1. RhSbTe (P2$_1$3, No. 198): r2SCAN electron effective mass m* 1.31 m0
2. ScFe2 (Fd-3m), double counting: fixed, kelvin: 600: PBEsol+DMFT at 600 K with a fixed double counting, paramagnetic DMFT spectral gap in the paramagnetic state 0.0 eV, DMFT mass enhancement 2.4, DMFT-calculated electronic heat capacity coefficient per f.u. 39.2 mJ/(mol K²), largest dynamically screened local magnetic moment along a single axis in the paramagnetic phase (DMFT) 1.1 μB, highest DMFT-calculated instantaneous local moment along the quantization axis 2.07 μB
3. ferroelectric sodium nitrite: r2SCAN+rVV10 magnetic moment per atom 0.00 Bohr magnetons per atom
4. NbOBr3 (P-421m): r2SCAN+rVV10 static dielectric constant κ 7.8
5. vanadium antimonate (C2/c, No. 15): r2SCAN ε$_{inf}$ 5.45, min. optical phonon freq. -57 1/cm, highest zone-centre vibrational frequency including the LO shift 1004 1/cm
6. intermetallic Li$_2$ZnIn$_2$ (P4/m, No. 83), wavelength: 300, thickness: 10: r2SCAN, from the optical spectrum ω$_p$,intra 7.26 eV
7. KZr$_3$C$_2$O$_2$ (R-3m, No. 166): r2SCAN density 5.58 g/cm³, decomposition energy ΔE$_d$ (compound minus competing phases) -3 meV per atom, atomisation energy per atom 6.79 eV atom⁻¹, DOS(E$_F$) 0.11 per eV per atom
8. intermetallic Li$_3$Pd$_2$Ag (P-3m1, No. 164): r2SCAN volume 14.5 A^3/atom
9. BiSbS3 (P21/m): PBEsol magnetic moment per atom 0.00 Bohr magnetons per atom
10. Ge4Te3I2 (Cm): r2SCAN, averaged at 300 K average hole effective mass 0.30 m0
11. NpIr2 (Fd-3m): r2SCAN E$_f$ -0.72 eV atom⁻¹
12. CuInSi$_2$As$_4$ (I-4, No. 82): HSE06 calculated VBM–CBM gap 1.37 eV
13. potassium zirconium selenide K$_4$ZrSe$_4$ (P-43m, No. 215): HSE06 calculated VBM–CBM gap 3.56 eV
14. Cs4Cu2PdS6 (C2/m): HSE06 calculated direct band gap 1.67 eV
15. potassium mercury tin fluoride K$_3$Hg$_6$Sn$_4$F$_{23}$ (C2/m, No. 12): HSE06 calculated direct band gap 3.61 eV
16. vanadium dioxide fluoride (P2$_1$, No. 4): r2SCAN+rVV10 min. optical phonon freq. 157 1/cm, highest zone-centre vibrational frequency including the LO shift 1068 1/cm
17. potassium barium antimonide KBaSb (P6$_3$/mmc, No. 194), temperature: 300: Boltzmann equation in PET-MAD, on a structure that the potential relaxed and DFT didn't relative coherence contribution to the lattice thermal conductivity at 300 K (BTE, machine-learned potential) 11 %, MLIP-BTE ratio of four-phonon to total scattering for heat-conducting modes at T = 300 K 13 %, κ-weighted median phonon MFP (MLIP, BTE, 300 K) 8.7 nm
18. K5ThP3 (C2/m): r2SCAN+rVV10 calculated VBM–CBM gap 1.38 eV
19. potassium silver oxide KAg$_3$O$_2$ (Ibam, No. 72): a learned potential, harmonic, on a structure that the potential relaxed and DFT didn't lowest zone-center optical phonon frequency (MLIP, imaginary shown as negative) -8 1/cm, highest zone-centre mode wavenumber from an ML force field neglecting LO/TO splitting 544 1/cm, phonon ω$_{min}$ over cell-doubling q (ML potential, < 0 if imaginary) 21 1/cm, upper limit of the phonon spectrum predicted by an ML potential 591 1/cm
20. barium lanthanum oxide BaLa$_2$O$_4$ (Pnma, No. 62), temperature: 300: Boltzmann equation in PET-MAD, on a structure that the potential relaxed and DFT didn't relative coherence contribution to the lattice thermal conductivity at 300 K (BTE, machine-learned potential) 21 %, MLIP-BTE ratio of four-phonon to total scattering for heat-conducting modes at T = 300 K 11 %, κ-weighted median phonon MFP (MLIP, BTE, 300 K) 10.4 nm
21. SbCl5 (P63/mmc): r2SCAN+D4 volume 31.4 A^3/atom [measured: volume 32.43 Å³/atom (diffraction)]
22. BaZn(CO$_3$)$_2$ (R-3c, No. 167): r2SCAN magnetic moment per atom 0.00 Bohr magnetons per atom
23. intermetallic ZrSn (F-43m, No. 216): r2SCAN+rVV10 with independent particles and G0W0's gap, where absorption reaches 1 per μm photon energy at which the absorption coefficient reaches 1 μm⁻¹ 0.54 eV
24. Na$_2$MgSiS$_4$ (Pc, No. 7): PBEsol magnetic moment per atom 0.00 Bohr magnetons per atom